How well do first-principles methods describe C4H8AgNO2S (P212121)?

Volume. Calculations give 9.4 Å³/atom with r2SCAN+rVV10. Measurements give 9.73 Å³/atom (90 K, diffraction).